Calculated properties

crystal & symmetry & case & functional & result & expt. \\
\hline
Be₁₇Hf₂ & R3̄m & neutral Hf vacancy defect, Be-rich limit, 38-atom supercell & r2SCAN+SOC & defect formation enthalpy ΔH_f 2.56 eV & - \\
Fe₂Si₃Ge₅As₃P₅ & P1 & - & DFT (PBEsol) & volume 17.3 Å^3/atom & - \\
HgS & Pmmn & (100)-oriented surface, 8.4 Å thick & EV93 & theoretical VBM–CBM gap 1.15 eV & bulk HgS (P3221): band gap = 2.0 eV \\
Zn3Cd3S4Se2 & P1 & - & Stillinger-Weber (force field) & incompressibility 70 GPa & - \\